Computed values

Cu2ZnGa2Se5 (No. 8); r2SCAN; volume 22.0 Å³/atom
AsSeCl (No. 12); rVV10; volume 25.3 Å³/atom
Na2SrPbCl6 (No. 146); r2SCAN; volume 28.6 Å³/atom
ZrCuSn (No. 187); PBEsol; volume 18.4 Å³/atom
Pd3Ag2AuO6 (No. 10); TM; volume 13.7 Å³/atom
Ti3Ir2NiAl3 (No. 189), +3% biaxial strain in the (0001) plane; PBEsol; volume 15.0 Å³/atom
TiTaWAl (No. 47); rMS-RPBEl; volume 16.3 Å³/atom
Ga4SiO8 (C2/m); r2SCAN; volume 10.5 Å³/atom
Rb2Ag2TiSe4 (No. 21); rMS-RPBEl; volume 31.2 Å³/atom
GeSi5C2 (Pmm2); HISS; volume 14.6 Å³/atom
In2H2O2SeS (No. 6); PBEsol; volume 16.2 Å³/atom
PbFe2S4 (No. 87); PBEsol; volume 19.3 Å³/atom
Pd3Pt3Ag2 (No. 12); BEEF-vdW; volume 16.3 Å³/atom
Mg2PbSnS4 (No. 25); HSE06; volume 21.9 Å³/atom
AgGa (No. 166); PBEsol+SOC; volume 16.6 Å³/atom [observed: AgGa (Pm-3m): volume = 15.94 Å³/atom (diffraction)]
Hf5C (No. 166); rVV10; volume 19.8 Å³/atom
Sn3Ge2SiN8 (R3m), at 1.5 GPa; r2SCAN; volume 11.1 Å³/atom
aluminum diboride (No. 191); LDA; volume 8.2 Å³/atom
aluminum monoselenide (No. 71); HISS; volume 19.8 Å³/atom
Ti2NbC2Si (No. 187); MS-B86bl; volume 12.3 Å³/atom
LaY3Ag2 (No. 123); AM05; volume 26.5 Å³/atom
Co3Si (P63/mmc), -1.2% uniaxial strain along [0001]; GFN1-xTB (tight binding); volume 10.5 Å³/atom
Zr4Ta4Ag3Au (No. 107); r2SCAN; volume 19.2 Å³/atom
Sc3HfSn2N2 (No. 156); MS2; volume 16.7 Å³/atom
In5N2PSbAs (No. 8); r2SCAN; volume 22.9 Å³/atom
Rb2SiF2Cl4 (No. 12); PBEsol; volume 24.6 Å³/atom
ZrNbNiSi3 (No. 38); HSE06; volume 15.4 Å³/atom
pseudobrookite-type aluminum titanate, -0.75% biaxial strain in the (100) plane; PBEsol; volume 10.1 Å³/atom
MgY3O (No. 221); r2SCAN; volume 22.6 Å³/atom
scandium vanadate (No. 63); vdW-DF3-opt1; volume 12.8 Å³/atom [observed: ScVO4 (I41/amd): volume = 11.72 Å³/atom (diffraction)]
BaRhO6I (No. 149); PBEsol; volume 15.1 Å³/atom
Ta2VFeCo2 (C2/m); HSEsol; volume 12.5 Å³/atom